Calculated properties

With DFT (PBEsol), we obtain for a (100)-oriented tetragonal Mg₂Cd₃Te₅ surface [I4̄m2] (4.6 Å slab) a theoretical band gap of 2.2 eV. Measurements on Cd0.6Mg0.4Te (alloy, F-43m) find a band gap of 2.35 eV (film, 5 K).
With rev-vdW-DF2, we obtain for triclinic Zr₇TiCo₄ [P1] (pair in the middle configuration) a density of states within about 0.4 eV of the Fermi level of 1.141 states/eV per atom.
With EV93, we obtain for a (112̄0)-oriented rhombohedral RbLi₂BiCl₆ surface [R3̄] (6.6 Å slab) (remark: doubtful: the cells may differ in a second way, such as a distortion that only some of them made, so their differences needn't come from the stated change) an ionization potential of 6.8 eV.
With HISS, we obtain for a (112̄0)-oriented rhombohedral BaNi₃ surface [R3̄m] (8.1 Å slab) a theoretical band gap of 0.0 eV.
Calculations on a thin (100)-oriented layer of YPdAs (~14 Å thick, indexed on the ordered crystal's axes, outermost Y replaced by Sc) with DFT (PBEsol) yield a mean distance to the nearest neighbour of 2.644 Å, a height between the outermost atoms of 12.54 Å and a distance from a replaced site to the nearest atom of the rest of the film of 2.555 Å.
Calculations on a neutral V(Mn) center (site 1 of 2) in tetragonal Mn₃Pd₁₂Sb [P4/mmm] (32 atoms per supercell, pure elements as reference) with r2SCAN+rVV10 (remark: doubtful: it includes the strain energy of another functional's geometry) yield a formation energy of 3.1 eV.
Calculations on a neutral V(Se) center in hexagonal YScCSe [P6₃mc] (simulation box of 32 atoms) with DFT (PBEsol) yield a density of states within about 0.4 eV of the Fermi level of 0.268 states/eV per atom.
Calculations on a neutral V(Au) center (next to 5 Sb and 1 Sn) in tetragonal Au₃SnSb₂ [I4/mmm] (30 atoms per supercell, pure elements as reference) with DFT-LDA (remark: doubtful: it includes the strain energy of another functional's geometry) yield a formation energy of 0.1 eV.
Calculations on the (110) surface of PdAsO4 [I41md] (9.2 Å film) with HSEsol yield an ionization potential of 8.1 eV.
With r2SCAN+SOC, we obtain for As substituting for Si (8-fold site) in Nb5Si4 [P63/mcm] (1 in 16) a substitution energy of 0.5 eV.
Calculations on a neutral Ni-on-B antisite in YNi3AlB [P6/mmm] (36-atom cell) with hybrid DFT (HSE06) yield a density of states within about 0.4 eV of the Fermi level of 0.383 states/eV per atom.
With hybrid DFT (HSE06), we obtain for tetragonal ScTiNi₂ [P4/mmm] (remark: doubtful: it includes the strain energy of another functional's geometry) a formation energy of -0.4 eV per atom.
Calculations on the (110) surface of InBN2 [I-42d] (7.9 Å film) with DFT (PBEsol) yield an ionization potential of 5.1 eV.
With DFT (r2SCAN), we obtain for ZrAuCuNi3 [R3m] (remark: doubtful: the average over energy may be far from the value at the Fermi level itself, and can even change the other way) a density of states within about 0.4 eV of the Fermi level of 0.531 states/eV per atom.
With optB88-vdW, we obtain for a neutral Ru(Ga) center in tetragonal YRu₂Ga₂B [P4/mmm] (24 atoms per supercell, pure elements as reference) (remark: doubtful: it includes the strain energy of another functional's geometry) a formation energy of 1.9 eV.
Calculations on orthorhombic VPd₁₁ [Cmmm] with DFT (PBEsol) yield a density of states within about 0.4 eV of the Fermi level of 1.168 states/eV per atom, a shear modulus (Hill average) of 71.83 GPa, a Young's modulus (Hill average) of 193.4 GPa, a Poisson's ratio (Hill average) of 0.346, a longitudinal speed of sound in a polycrystal of 5.095 km/s and a transverse speed of sound in a polycrystal of 2.469 km/s.
With vdW-DF-cx, we obtain for an In(Mo) center (3-fold site) in trigonal HfMoCN [P31m] (site fraction 1/9) (remark: doubtful: it includes the strain energy of another functional's geometry) a substitution energy of 1.9 eV.
With DFT (r2SCAN), we obtain for a neutral V(Pd) center in orthorhombic PdNi₃B₂ [Fmm2] (simulation box of 36 atoms) a mean outward shift of the defect site's first shell of neighbours of -0.092 Å and a largest shift of a host atom of 0.262 Å.
With PET-OMAD-S (machine-learned potential), we obtain for tetragonal ScNbGe [P4/nmm] a formation energy of -0.7 eV per atom.
With r2SCAN+D3(BJ), we obtain for an Al(Si) center in rhombohedral V₃Mo₃Si₂ [R32] (site fraction 1/8) a density of states within about 0.4 eV of the Fermi level of 0.500 states/eV per atom.
Calculations on a Zn(Mg) center in rhombohedral Ca₂Mg₃Pd [R3̄m] (dopant: Zn, 16.7%) with AM05 yield a density of states within about 0.4 eV of the Fermi level of 0.616 states/eV per atom.
Calculations on a (100)-oriented stannite Cu₂HgSiTe₄ surface (15.2 Å slab) with DFT (PBEsol) yield a surface energy of 0.5 J/m².
With hybrid DFT (HSE06), we obtain for a Ga(Zn) center (site 1 of 3) in trigonal Cd₂HgZn₃S₆ [P3m1] (site fraction 1/12) (remark: doubtful) a net spin moment of the cell of 0.000 μB and a largest spin moment on one atom of 0.000 μB.
With DFT (PBEsol), we obtain for cubic MoCoSi [F4̄3m] a net magnetic moment of 0.2 μB per atom.
With r2SCAN+D3(BJ), we obtain for a 2D sheet of trigonal HfZrVS₆ [P312] (2-layer-thick film) a cleavage energy of 0.3 J/m².
With DFT (PBEsol), we obtain for the (10-10) surface of InBiO2 [P63/mmc] (14.5 Å film) a surface energy of 0.7 J/m².
Calculations on a Nb(Ti) center (3-fold site) in rhombohedral Ti₂W₂C₃ [R3m] (site fraction 1/8) with DFT (PBEsol) yield a substitution energy of 0.2 eV.
With r2SCAN+SOC, we obtain for hexagonal Mg₃Y₃CuZn₂ [P6̄2m] a density of states within about 0.2 eV of the Fermi level of 0.767 states/eV per atom.
Calculations on Ga substituting for V in CaV2O6 [C2/m] (1 in 6) with DFT (PBEsol) (remark: doubtful) yield a net spin moment of the cell of 2 μB and a largest spin moment on one atom of 0.991 μB.
Calculations on a thin (112̄0)-oriented layer of Sr₂BiI (~10 Å thick, indexed on the ordered crystal's axes, outermost Bi replaced by As) with hybrid DFT (HSE06) yield an ionization potential of 3.7 eV.
Calculations on tetragonal Zr₄CuNi [I422] with hybrid DFT (HSE06) yield a density of states within about 0.4 eV of the Fermi level of 0.830 states/eV per atom.
With hybrid DFT (HSE06), we obtain for an Al(Sn) center (site 3 of 7) in monoclinic Sn₇Ge₃Si₄ [Cm] (site fraction 1/21) a density of states within about 0.4 eV of the Fermi level of 0.085 states/eV per atom.